{"formula": "GePH", "sg": "P3m1", "xc": "HSE", "calculated least direct gap [eV]": 3.40}
{"formula": "orthorhombic strontium zincate (SrZnO2)", "sg": "Pnma, No. 62", "xc": "HSE", "calculated least direct gap [eV]": 3.85, "density [g/cm³]": 5.56, "energy above competing phases [meV/atom]": 0, "experiment": "SrZnO2 (Pnma): band gap 3.95 eV (nanostructure, optical absorption edge)"}
{"formula": "tetragonal RbLiS", "sg": "P4/nmm, No. 129", "xc": "HSE", "calculated least direct gap [eV]": 4.03}
{"formula": "rhombohedral cesium trifluorostannate (CsSnF3)", "sg": "R3m, No. 160", "xc": "HSE", "calculated least direct gap [eV]": 4.26}